KGaPH (space group P3m1, no. 156), As_P, 16.7% As doping by HSE06 -> lattice constant a 3.948 Å, lattice constant c 6.051 Å, mean distance from the doped site to its 3 nearest neighbours 2.476 Å, change in volume per atom 1.121 %
Cs₂PaF₇ (space group C2/c, no. 15) by PBEsol -> lattice constant a 14.39 Å, lattice constant b 7.254 Å, lattice constant c 8.295 Å; vs measured: a = 14.937, b = 7.27, c = 8.266 Å (X-ray diffraction, on the paper's own axes)
CaAuZn2Ge (space group I4mm) by r2SCAN -> lattice constant a 4.157 Å, lattice constant c 11.15 Å
In3AsSb2 (space group C2/m), Sn substituting for Sb (next to 5 In and 1 Sb), 1 in 8 by r2SCAN -> lattice constant a 6.095 Å, lattice constant b 5.944 Å, lattice constant c 18.04 Å, mean distance from the doped site to its 6 nearest neighbours 3.037 Å, change in volume per atom 0.098 %
KNa2YCl6 (space group R3), O substituting for Cl (site 1 of 2), 1 in 18 by HSE06 -> lattice constant a 7.197 Å, lattice constant c 19.28 Å, mean distance from the doped site to its 4 nearest neighbours 2.777 Å, change in volume per atom -1.296 %
ε-Fe₅Al₈, Pd_Al (12-fold site), 1/16 substitution by PBEsol -> lattice constant a 8.743 Å, mean distance from the doped site to its 12 nearest neighbours 2.593 Å, change in volume per atom 0.609 %
BaHf₃N₄ (space group P6₃/mmc, no. 194), Cl_N (3-fold site), 1/24 substitution by r2SCAN -> lattice constant a 3.288 Å, lattice constant c 23.54 Å, mean distance from the doped site to its 3 nearest neighbours 2.597 Å, change in volume per atom 2.300 %
Ta2Nb3CN4 (space group P-6m2), Zr substituting for Nb (site 2 of 2), 1 in 12 by r2SCAN -> lattice constant a 2.976 Å, lattice constant c 14.37 Å, mean distance from the doped site to its 6 nearest neighbours 2.276 Å, change in volume per atom 0.628 %
W₃Mo₅ (space group Pmm2, no. 25) by r2SCAN -> lattice constant a 3.155 Å, lattice constant b 4.467 Å, lattice constant c 8.934 Å
KGaSb₄ (space group Pnma, no. 62) by r2SCAN -> lattice constant a 10.52 Å, lattice constant b 4.252 Å, lattice constant c 17.96 Å; vs measured: a = 10.347, b = 4.201, c = 17.807 Å (synchrotron powder XRD, on the paper's own axes)
ZrTi2N4 (space group Cmcm), Ga substituting for Ti, 1 in 12 by r2SCAN -> lattice constant a 2.987 Å, lattice constant b 9.798 Å, lattice constant c 9.936 Å, mean distance from the doped site to its 6 nearest neighbours 2.098 Å, change in volume per atom 0.096 %
InGa7Se5S3 (space group P1), Te substituting for S (site 3 of 3), 1 in 6 by r2SCAN+D3(BJ) -> lattice constant a 3.745 Å, lattice constant b 6.498 Å, lattice constant c 16.63 Å, mean distance from the doped site to its 3 nearest neighbours 2.706 Å, change in volume per atom 2.741 %
Mn₂IrCo₂NiGa₂ (space group P4̄m2, no. 115), Fe_Co (site 1 of 2), 1/8 substitution by r2SCAN -> lattice constant a 4.130 Å, lattice constant c 5.790 Å, mean distance from the doped site to its 8 nearest neighbours 2.499 Å, change in volume per atom -0.096 %
CsRbCd₂Sb₂ (space group P4mm, no. 99) by r2SCAN -> lattice constant a 4.943 Å, lattice constant c 8.853 Å
Ti₂InN MAX phase, Nb_In, 1/8 substitution by r2SCAN -> lattice constant a 3.056 Å, lattice constant c 14.05 Å, mean distance from the doped site to its 12 nearest neighbours 3.003 Å, change in volume per atom -0.682 %
BaBiO₃ (space group R3, no. 146) by PBEsol -> lattice constant a 6.099 Å, lattice constant c 16.67 Å